Simulation summary

Within DFT-LDA, monoclinic Ga$_{2}$InSc$_{2}$N$_{5}$ [C2/m] is found to have a calculated electronic band gap of 0.84 eV.
hexagonal GaInS$_{2}$ [P6$_{3}$mc] was studied in PET-MAD-S 1.6+D3(BJ) (machine-learned potential), where its lowest ω$_{opt}$(Γ) (< 0 if imaginary) equals 23.09 cm⁻¹.
The (001) surface of ε-Ti2N [P42/mnm] (7.6 Å film) was studied in DFT (PBE), where its mean distance to the closest neighbouring atom equals 2.008 Å, its film thickness measured between the outermost atomic centers equals 6.045 Å and its smallest interatomic separation equals 1.918 Å.
Within DFT (PBE), the (111) surface plane of cubic iron (Fe) [Fm$\bar{3}$m] (3.9 Å thick) is found to have a WF of 5.09 eV. Experimentally, Fe (Im-3m) has a work function of 4.81 eV ((111) face).
a tetragonal MoWN(100) slab [I$\bar{4}$m2] (4.2 Å thick) was studied in rSCAN (remark: doubtful: it includes the strain energy of another functional's geometry), where its surface energy per unit area equals 2.01 J/m^2.
Within DFT (PBEsol), monoclinic Cd$_{5}$STe$_{4}$ [Cm] is found to have a mean atomic volume of 31.9 Å^3/atom.
The (11-20) surface of Ge3Si [P3m1] (5.9 Å film, hydrogen-capped) was studied in DFT (PBE), where its electron affinity equals 3.03 eV.
The neutral v$_\text{Al}$ defect (site 1 of 2) in monoclinic Al$_{2}$GaInN$_{4}$ [Pm] (periodic cell with 32 atoms) was studied in DFT (PBEsol), where its mean outward displacement of first-shell atoms from the defect site equals 0.326 Å and its maximum host-atom displacement equals 0.374 Å.
a hexagonal NbTaC$_{2}$(11$\bar{2}$0) slab [P$\bar{6}$m2] (3.7 Å thick) was studied in r2SCAN meta-GGA, where its WF equals 3.96 eV.
Within DFT (PBE), an eta-Sn$_{4}$Au(001) slab [Ccce] (6.6 Å thick) (remark: doubtful) is found to have a N(E) within ~0.2 eV of E$_{F}$ of 0.425 states/eV per atom.
a baddeleyite titanium dioxide(001) slab (9.9 Å thick) was studied in r2SCAN meta-GGA (remark: doubtful: it includes the strain energy of another functional's geometry), where its surface energy per unit area equals 0.98 J/m^2. Experimentally, TiO2 (rutile, P42/mnm) has a mean surface energy of 2.2 J/m² (surface enthalpy).
Within PBE+D3(BJ), a two-dimensional structure of rhombohedral gallium(II) sulfide (GaS) [R$\bar{3}$m] (thickness of 3 layers) is found to have a mean distance to the closest neighbouring atom of 2.344 Å, a height difference Δz between the highest and lowest atoms of 19.99 Å and a mean interlayer d-spacing of 7.685 Å.